Simulation summary

## trirutile nickel tantalate
MACE-MPA-0 (machine-learned potential) results
volume: 12 Å³/atom
experimental value: volume 11.33 Å³/atom (diffraction)

## orthorhombic gold germanide (Au3Ge) in Imm2
PET-OMat-S (machine-learned potential) results
Debye temperature from elastic constants: 117.6 K

## tetragonal potassium aluminum telluride (KAlTe2) in I4/mcm
PBEsol+D3 results
computed Eg (direct): 1.768 eV

## cubic dicobalt phosphide in Fm-3m
RPA@PBEsol results
remark: doubtful: it includes the strain energy of another functional's geometry
ΔEf: -0.4 eV atom⁻¹
experimental value: Co2P (Pnma): formation enthalpy -44.8 kcal/mol (298 K)

## orthorhombic cesium gold zinc selenide (CsAuZnSe2) in Cmme
M06 results
computed Eg (direct): 3.418 eV

## tetragonal MgCu8 intermetallic in I4/mmm
DFT (PBEsol) results
DOS within ~0.2 eV of EF: 0.301 states/eV per atom

## monoclinic indium telluride (In5Te6) in C2/m, under biaxial strain of -4.5% in the (010) plane, other dimensions fixed
r2SCAN meta-GGA results
avg. NN distance rNN: 2.940 Å
shortest Te–neighbor distance in the first coordination shell: 2.929 Å
maximum first-shell Te–neighbour separation r_max: 3.081 Å

## rhombohedral bismuth thallium iron oxide (BiTl2FeO6) in R3
DFT-LDA results
remark: not the ground state
largest local magnetic moment (spin contribution): 3.790 μ_B

## MgZn2O3 in I-4m2, +2% biaxial strain in the (110) plane
DFT (PBEsol) results
unit cell dimension a: 3.225 Å
c lattice constant: 13.79 Å
density: 4.706 g/cm³
avg. NN distance rNN: 1.978 Å
shortest Mg–neighbor distance in the first coordination shell: 1.973 Å
maximum first-shell Mg–neighbour separation r_max: 1.973 Å

## chalcopyrite silver gallium selenide, [001], [110] shear strain component = +3.38%
r2SCAN meta-GGA results
remark: doubtful: two programs disagree under PBEsol
extinction coefficient κ (λ = 589 nm): 0.355

## Cu3PSe4 in Pmn21
AM05 results
volume: 21 Å³/atom
experimental value: volume 20.45 Å³/atom (diffraction)

## tetragonal potassium uranate in I4/mmm, under biaxial strain of +3% in the (100) plane
DFT (PBEsol) results
remark: without LO-TO splitting
highest phonon wavenumber at q = 0 (without LO–TO splitting): 672 cm⁻¹